First-principles data

rhombohedral double perovskite MnNiLa2O6 was studied in DFT-PBE, where its net magnetization equals 0.50 μ_B/atom. Experiment gives MnNiLa2O6 (double perovskite, P21/c) a saturation moment per atom of 0.496 μB (ceramic, low temperature). Within hybrid DFT (HSE06), Bi2AgCuBa2 (space group P-6m2) is found to have a net magnetization of 0.00 μ_B/atom. SnHgAg2S4 (space group I-4) was studied in r²SCAN+rVV10, where its compression modulus equals 60 GPa. MoSiSe3 (space group P-1) was studied in r²SCAN+rVV10, where its formation energy per atom equals -0.48 eV/atom. Ir5Sc2SiB2 (space group P4/mbm) was studied in DFT (r2SCAN), where its theoretical density equals 13.94 g cm⁻³, its energy above the convex hull of competing phases equals -24 meV atom⁻¹, its cohesive energy equals 7.00 eV/atom and its total DOS at the Fermi energy equals 0.24 per eV per atom. Within DFT-PBE, KMoF4 (space group Immm) is found to have a maximum atomic magnetic moment μ_max of 0.83 μ_B, a saturation magnetization of 0.00 T and a ferromagnetic stabilization energy relative to the lowest competing magnetic order of -557 meV per magnetic atom. Within DFT (r2SCAN), HgPbBaF6 (space group P-6) is found to have an atomic volume of 15.1 Å^3/atom. CrSc2Rb3O6 (space group R-3m) was studied in DFT (r2SCAN), where its atomic volume equals 14.1 Å^3/atom. Within DFT (r2SCAN), Re2Ir3Cu (space group Amm2) is found to have a net magnetization of 0.00 μ_B/atom. Within the Hubbard-I limit (on PBEsol, with multiplets scaled to measurement), EuPO4 (space group I41/amd) is found to have a ΔCT (occupied bands → 4f states) of 3.4 eV and a Ln valence from DFT+Hubbard-I of 3. NbNa3O4 (space group P2/c) (spin-restricted) was studied in DFT (r2SCAN), where its formation energy per atom equals -2.43 eV/atom. Within derived from G0W0 with the Bethe-Salpeter equation (from r²SCAN), SnCaK2O4 (space group C2/m) is found to have a calculated absolute deviation of the optical gap from 3.9 eV of 0.28 eV. Within r²SCAN+rVV10, PtSi2As2 (space group Cc) is found to have a formation energy per atom of -0.39 eV/atom. BiRuMgLu (space group F-43m) was studied in DFT (r2SCAN), where its formation energy per atom equals -0.09 eV/atom. CrNiF6 (space group R-3) was studied in r²SCAN+U, where its calculated direct band gap equals 1.12 eV. Within DFT (r2SCAN), Ni3S2 (space group Pc) is found to have a theoretical density of 6.06 g cm⁻³, an energy above the convex hull of competing phases of 30 meV atom⁻¹, a cohesive energy of 4.38 eV/atom and a total DOS at the Fermi energy of 0.48 per eV per atom. In the lab, Ni3S2 (R32) shows a cohesive energy of 4.3 eV per atom. In the lab, Ni3S2 (heazlewoodite, R32) shows a density of 5.87 g/cm³ (calculated from X-ray cell).